Calculated properties

We ran a calculation of effective masses (r2SCAN on HSE06's structure, without spin-orbit coupling) on NbSiO$_4$ [I4$_1$/amd, #141] and found that its m*$_{DOS}$,e is 5.43 mₑ, its DOS effective mass m$_d$* for holes is 1.70 mₑ, its average hole effective mass is 1.65 mₑ, its closest approach in energy of the next band to the lowest conduction band in the vicinity of the CBM is 0.00 eV, its minimum directional electron effective mass is 1.83 mₑ and its effective electron mass m$_n$* in the direction of largest mass is 4.37 mₑ. We ran G0W0 from r2SCAN, before the exciton on TlNaK$_2$O$_3$ [P2$_1$/c, #14] and found that its calculated G0W0 band gap without excitonic effects is 3.33 eV. We ran r2SCAN+rVV10 on In$_4$As$_3$Te [I$\bar{4}$2m, #121] and found that its magnetic moment is 0.00 μ_B/atom. When AlCuPt$_2$ [P4/mmm, #123] is calculated with r²SCAN, the average volume per atom is 13.7 Å3/atom. When the (201) surface of DyPt2Si2 [P4/nmm] is calculated with r²SCAN, the work function φ is 4.10 eV. Experiment gives CdS (wurtzite, P63mc) a thermal conductivity of 0.2 W/(cm K) (along c). We ran r2SCAN+rVV10 on zinc-blende CdS [F$\bar{4}$3m, #216] (temperature: 300) and found that its c-axis phonon thermal conductivity κ$_{ph}$ at T = 300 K (Boltzmann transport equation, r²SCAN meta-GGA) is 12.70 W/(m K). When the (210) surface of ScSbTe [Pnma] is calculated with r²SCAN, the surface energy per unit area is 0.53 J m-2. We ran r²SCAN on ordered In$_{0.5}$Al$_{0.5}$N [I$\bar{4}$2d, #122] and found that its magnetic moment is 0.00 μ_B/atom. When hexagonal Li$_2$O$_2$ [P6$_3$/mmc, #194] is calculated with r²SCAN, the κ$_{ph}$,a (300 K, r2SCAN BTE) is 7.33 W/(m K), the κ$_{lat}$,b (300 K, BTE, r2SCAN) is 7.33 W/(m K), the c-axis phonon thermal conductivity κ$_{ph}$ at T = 300 K (Boltzmann transport equation, r²SCAN meta-GGA) is 5.67 W/(m K), the MFP below which phonons contribute 50% of κ$_{lat}$ at 300 K (r²SCAN, BTE) is 6.5 nm, the directionally averaged lattice thermal conductivity κ$_l$ at 300 K for a monoisotopic composition (Peierls–Boltzmann equation, r2SCAN) is 6.85 W/(m K) and the four-phonon contribution to the total scattering rate of heat-carrying phonons at 300 K (BTE, r2SCAN) is 18.0 %. We ran r2SCAN+rVV10 on perovskite ScHoO$_3$ (remark: 4f moments left out) and found that its magnetic moment is 0.00 μ_B/atom. We ran r²SCAN on LaVN3 [P21/c] and found that its average volume per atom is 15.2 Å3/atom. We ran r²SCAN on Hf$_2$GeAs$_3$ [P$\bar{4}$m2, #115] and found that its magnetic moment is 0.00 μ_B/atom. We ran r²SCAN on Pr$_4$SiSe$_3$ [I4/mmm, #139] (remark: 4f moments left out) and found that its magnetic moment is 0.00 μ_B/atom. When Sn$_2$Au$_7$Cs$_4$ [R$\bar{3}$m, #166] is calculated with r²SCAN, the D$_{calc}$ is 8.67 g/cc, the E$_{compound}$ − E$_{competing}$ phases is -45 meV atom⁻¹, the cohesive energy E$_c$ is 2.96 eV atom⁻¹ and the total density of states (TDOS) at E$_F$ is 0.23 per eV per atom. When PdRhB [Fdd2, #43] is calculated with r²SCAN, the magnetic moment is 0.00 μ_B/atom. We ran r²SCAN on W$_3$Si$_4$ (112) [I4/mmm, #139] and found that its surface energy per unit area is 2.62 J m-2. When Ag$_3$Pd$_4$ (0001) [R$\bar{3}$m, #166] is calculated with r²SCAN, the surface energy per unit area is 1.25 J m-2. When TiSe2 (P-3m1) is measured, the volume is 21.80 Å³/atom (diffraction). When TiSe$_2$ [P$\bar{6}$m2, #187] is calculated with r2SCAN+rVV10, the average volume per atom is 22.1 Å3/atom. We ran AMSET without the carriers' screening of phonons (r2SCAN's bands fitted to HSE06's, with spin-orbit coupling) on CdBi$_2$O$_2$Se$_2$ [P$\bar{4}$m2, #115] (temperature: 900, bands: hse06, carriers: electrons, doping: 19) and found that its S (AMSET, n$_e$ = 10¹⁹ cm⁻³, T = 900 K) is -345 μV/K, its AMSET-calculated power factor (PF) at 900 K, maximised over electron concentration is 9.3 μW/(cm K²), its n-type PF_max at 900 K (AMSET, best axis) is 12.1 μW/(cm K²), its best-to-worst-axis S²σ ratio at 900 K from AMSET, at the electron concentration that maximizes the best-axis S²σ is 3.0 and its maximum n-type thermoelectric figure of merit at 900 K for an assumed κ$_L$ is 0.52. We ran HSEsol on CdDyCsTe$_3$ [Cmcm, #63] (remark: 4f moments left out) and found that its magnetic moment is 0.00 μ_B/atom. When the (01-12) surface of In2(CN2)3 [R-3c] is calculated with r²SCAN, the surface energy per unit area is 0.49 J m-2. We ran r²SCAN on LaO(O2) [Cmcm] and found that its average volume per atom is 13.5 Å3/atom. When GeSe (Pnma) is measured, the volume is 22.57 Å³/atom (diffraction). When rhombohedral GeSe [R3m] is calculated with r2SCAN+rVV10, at 300 K with vibrations, the phonon-corrected volume V at 300 K from the r2SCAN meta-GGA is 23.21 Å3/atom. When Ag2HgSnTeS3 [Cm] is calculated with HSEsol, the calculated minimum direct band gap is 0.61 eV, the D$_{calc}$ is 6.12 g/cc and the E$_{compound}$ − E$_{competing}$ phases is 29 meV atom⁻¹.